First-principles data

formula & space group & system & experiment & theory & remark & result \\
\hline
Ba$_2$FeTaO$_6$ & P4/mmm & - & - & DFT (LDA) & not the ground state & electronic density of states near the Fermi level (within about 0.2 eV) 0.250 states/eV per atom; spin polarization P close to the Fermi level -49.82 %; maximum local spin moment 3.266 Bohr magnetons \\
Mn2Ni4PtPd & Pmmm & - & - & MS-PBEl & - & electronic density of states near the Fermi level (within about 0.2 eV) 0.538 states/eV per atom; spin polarization P close to the Fermi level -9.16 %; maximum local spin moment 3.732 Bohr magnetons \\
TiRu$_2$Ni & P4/mmm & - & - & DFT (PBEsol) & - & electronic density of states near the Fermi level (within about 0.2 eV) 0.966 states/eV per atom; mean Fermi velocity ⟨v$_F$⟩ 4.010 10⁵ m/s; shear modulus (VRH average) 114.2 GPa; polycrystalline Young's modulus (Hill) 298.2 GPa; elastic stiffness constant C$_{11}$ 370.8 GPa; elastic stiffness constant C$_{12}$ 187.7 GPa \\
NbCr3Al2C2 & P3m1 & -2% biaxial strain in the (0001) plane & - & DFT (PBEsol) & doubtful: the average over energy may be far from the value at the Fermi level itself, and can even change the other way & electronic density of states near the Fermi level (within about 0.2 eV) 0.685 states/eV per atom \\
TcPt$_3$O$_6$ & Cmmm & biaxially strained by +3% in the (010) plane & - & rev-vdW-DF2 & - & electronic density of states near the Fermi level (within about 0.2 eV) 0.453 states/eV per atom; E$_{strain}$ 21.06 meV per atom; mean in-plane stress (negative in compression) 9.828 GPa \\
NiPdGe$_2$ & P2$_1$/m & - & - & HISS+SOC & - & electronic density of states near the Fermi level (within about 0.2 eV) 0.228 states/eV per atom \\
Y$_2$Cu$_2$In & P4/mbm & +1.6% [110] uniaxial strain & - & SG4 & - & electronic density of states near the Fermi level (within about 0.2 eV) 0.776 states/eV per atom; E$_{strain}$ 1.268 meV per atom; tension-positive uniaxial stress 1.300 GPa \\
MnGe & Pm$\bar{3}$m & - & MnGe (B20, P213): ordered moment = 1.81 μB (for Mn, neutron powder diffraction) & HSE12s & - & electronic density of states near the Fermi level (within about 0.2 eV) 0.365 states/eV per atom; spin polarization P close to the Fermi level -27.04 %; maximum local spin moment 4.352 Bohr magnetons \\
PdAuSn$_6$ & R$\bar{3}$ & in the unit cell of NiAuSn$_6$ & - & DFT (r2SCAN) & - & electronic density of states near the Fermi level (within about 0.2 eV) 0.379 states/eV per atom \\
Ag$_3$CuSn$_2$ & Amm2 & - & - & OFR2 & - & electronic density of states near the Fermi level (within about 0.2 eV) 0.288 states/eV per atom \\
AuSnBi & R$\bar{3}$m & - & - & rVV10 & - & electronic density of states near the Fermi level (within about 0.2 eV) 0.456 states/eV per atom; shear modulus (VRH average) 6.04 GPa; polycrystalline Young's modulus (Hill) 17.26 GPa; relative energy vs. the I4mm polymorph 22.33 meV per atom; ν$_{VRH}$ 0.429; longitudinal sound speed in the polycrystalline material 2.234 km s⁻¹ \\
ZnMn$_2$CrO$_6$ & R3 & +1.5% equibiaxial strain in (0001), other strain components zero & - & SOGGA11 & doubtful: the average over energy may be far from the value at the Fermi level itself, and can even change the other way & electronic density of states near the Fermi level (within about 0.2 eV) 0.277 states/eV per atom; spin polarization P close to the Fermi level 94.66 % \\
LaPd5Al4 & P4/mmm & - & - & r2SCAN+SOC & - & electronic density of states near the Fermi level (within about 0.2 eV) 0.335 states/eV per atom \\
Fe$_2$Si & P$\bar{3}$m1 & -0.8% [0001] uniaxial strain & - & DFT (r2SCAN) & doubtful & electronic density of states near the Fermi level (within about 0.2 eV) 0.354 states/eV per atom; spin polarization P close to the Fermi level 73.14 %; maximum local spin moment 2.760 Bohr magnetons \\
ordered Zr$_{0.25}$Ti$_{0.75}$N & Pm$\bar{3}$m & - & - & DFT (PBEsol) & - & electronic density of states near the Fermi level (within about 0.2 eV) 0.428 states/eV per atom \\
CoCuAl & F$\bar{4}$3m & - & - & SOGGA & - & electronic density of states near the Fermi level (within about 0.2 eV) 0.862 states/eV per atom; mean Fermi velocity ⟨v$_F$⟩ 2.949 10⁵ m/s \\
Mo$_5$V$_3$ & Cmmm & - & - & AM05 & - & electronic density of states near the Fermi level (within about 0.2 eV) 0.542 states/eV per atom \\
Ca2LaPt2PdCd3 & Amm2 & - & - & hybrid DFT (HSE06) & - & electronic density of states near the Fermi level (within about 0.2 eV) 0.414 states/eV per atom \\
Sc$_4$AuAg$_2$In & R$\bar{3}$m & - & - & r2SCAN+SOC & - & electronic density of states near the Fermi level (within about 0.2 eV) 0.706 states/eV per atom \\
rock-salt ZnS & - & - & - & DFT (LDA) & - & electronic density of states near the Fermi level (within about 0.2 eV) 0.271 states/eV per atom; mean Fermi velocity ⟨v$_F$⟩ 3.755 10⁵ m/s \\
RuNiAl & P3m1 & - & - & DFT (r2SCAN) & - & electronic density of states near the Fermi level (within about 0.2 eV) 0.892 states/eV per atom; spin polarization P close to the Fermi level -31.47 %; maximum local spin moment 0.705 Bohr magnetons \\
Nb$_2$MoRu & Fm$\bar{3}$m & - & - & DFT (r2SCAN) & - & electronic density of states near the Fermi level (within about 0.2 eV) 0.454 states/eV per atom; shear modulus (VRH average) 108.7 GPa; polycrystalline Young's modulus (Hill) 283.4 GPa; elastic stiffness constant C$_{11}$ 453.5 GPa; elastic stiffness constant C$_{12}$ 133.5 GPa; elastic stiffness constant C$_{44}$ 83.56 GPa \\
VReSe$_2$Te$_2$ & P$\bar{6}$m2 & in the unit cell of MoReSe$_2$Te$_2$ & - & DFT (r2SCAN) & - & electronic density of states near the Fermi level (within about 0.2 eV) 0.404 states/eV per atom; spin polarization P close to the Fermi level 17.97 %; maximum local spin moment 1.070 Bohr magnetons \\
LaNiSnGe$_2$ & I4mm & - & - & rMS-RPBEl & - & electronic density of states near the Fermi level (within about 0.2 eV) 0.264 states/eV per atom \\
V$_5$CuFe$_4$ & P4/mmm & - & - & DFT (PBEsol) & - & electronic density of states near the Fermi level (within about 0.2 eV) 1.169 states/eV per atom; spin polarization P close to the Fermi level 5.76 %; maximum local spin moment 0.554 Bohr magnetons; magnetocrystalline anisotropy energy (positive for an easy axis) 0.000 meV per atom; MAE per unit volume (positive for easy-axis anisotropy) 0.001 MJ/m³; atomic orbital magnetic moment (most magnetic element) 0.005 Bohr magnetons \\
B2 TiAu & Pm$\bar{3}$m & - & - & DFT (PBEsol) & doubtful & electronic density of states near the Fermi level (within about 0.2 eV) 1.344 states/eV per atom \\
PuPt$_2$Si$_2$ & P4/nmm & +1.5% equibiaxial strain in (001), other strain components zero & - & DFT (PBEsol) & not the ground state & electronic density of states near the Fermi level (within about 0.2 eV) 2.244 states/eV per atom; spin polarization P close to the Fermi level 79.10 %; maximum local spin moment 4.978 Bohr magnetons; E$_{strain}$ 7.829 meV per atom; mean in-plane stress (negative in compression) 4.700 GPa \\
MgLaNi4 & F-43m & -3% biaxial strain in the (001) plane & - & DFT (r2SCAN) & - & electronic density of states near the Fermi level (within about 0.2 eV) 0.905 states/eV per atom; E$_{strain}$ 13.98 meV per atom; mean in-plane stress (negative in compression) -5.080 GPa \\
HfNi$_2$Si$_2$ & I4/mmm & +0.5% [110] uniaxial strain & - & TPSS & - & electronic density of states near the Fermi level (within about 0.2 eV) 0.509 states/eV per atom \\
CoIrAgCu & Pmm2 & - & - & DFT (LDA) & - & electronic density of states near the Fermi level (within about 0.2 eV) 1.255 states/eV per atom; mean Fermi velocity ⟨v$_F$⟩ 2.569 10⁵ m/s; spin polarization P close to the Fermi level -50.50 %; maximum local spin moment 1.439 Bohr magnetons \\
Co$_2$NiAl & P4/mmm & - & - & PBEsol+SOC & - & electronic density of states near the Fermi level (within about 0.2 eV) 1.228 states/eV per atom; maximum local spin moment 1.301 Bohr magnetons; magnitude of the largest atomic orbital magnetic moment 0.074 Bohr magnetons \\
Hf$_2$Nb$_2$B$_3$ & C2/m & biaxially strained by +1% in the (001) plane & - & DFT (r2SCAN) & - & electronic density of states near the Fermi level (within about 0.2 eV) 0.410 states/eV per atom; E$_{strain}$ 2.846 meV per atom; mean in-plane stress (negative in compression) 3.172 GPa \\